Calculated properties

Calculations on the ordered GaP₀.₈As₀.₂(010) surface (space group Cm, #8) (t_film = 5.8 Å) with HSE06@PBE yield an ionization energy of 5.74 eV.
When S2W (R3m) is measured, the ionisation energy is 5.74 eV (film, 1 layer). Calculations on a sheet of 3R-S₂W (space group R3m, #160) (4-layer slab) with r2SCAN+rVV10 (remark: doubtful) yield an ionization energy of 5.11 eV.
With GGA-PBE, we obtain for the PbSe₂Sn(100) surface (space group P4/nmm, #129) (t_film = 8.7 Å) an ionization energy of 4.46 eV.
With PBEsol+D3(BJ), we obtain for a sheet of ordered As₂S₁.₅Se₁.₅ (space group Cm, #8) (2-layer slab) (remark: doubtful) an ionization energy of 5.34 eV.